DFT results

hexagonal TiB$_{2}$ was studied in WC, where its calculated bandgap equals 0.0 eV. Experiment gives it a band gap of 0 eV (a metal, no gap). insizwaite (PtBi$_{2}$) was studied in hybrid DFT (HSE06), where its calculated bandgap equals 0.0 eV. As measured, it has a band gap of 0 eV (β, a metal, no gap). NbRuNiSi$_{2}$ (I$\bar{4}$m2, #119) (with the lattice vectors of ZrRuNiSi$_{2}$) was studied in LAK, where its calculated bandgap equals 0.0 eV. MgGeN$_{2}$ (P3m1, #156) was studied in DFT (PBEsol), where its calculated bandgap equals 0.2 eV. Experiment gives MgGeN2 (Pna21) a band gap of 4.28 eV (film, optical transmittance). Within GW (G0W0 from PBE), Al2GaN3 (P-3m1) is found to have a calculated bandgap of 4.0 eV. In the lab, Al2GaN3 (alloy, P63mc) shows a band gap of 4.87 eV (film, optical transmittance and reflectance). Within GW (G0W0 from PBE), cassiterite (SnO$_{2}$) ((001) in-plane biaxial strain of +1.5%) is found to have a calculated bandgap of 2.1 eV. In the lab, unstrained SnO2 (rutile, P42/mnm) shows a band gap of 3.8 eV (powder, UV-vis-NIR diffuse reflectance). Within GW (G0W0 from PBE), B1 BaSe ((001) in-plane biaxial strain of +1%) is found to have a calculated bandgap of 3.1 eV. Experimentally, unstrained BaSe (Fm-3m) has a band gap of 3.6 eV. Within DFT (PBEsol), zinc blende BP (F$\bar{4}$3m, #216) ((111) in-plane biaxial strain of -3%) is found to have a calculated bandgap of 0.8 eV. In experiments on unstrained BP (zinc blende, F-43m), the band gap is 2.0 eV.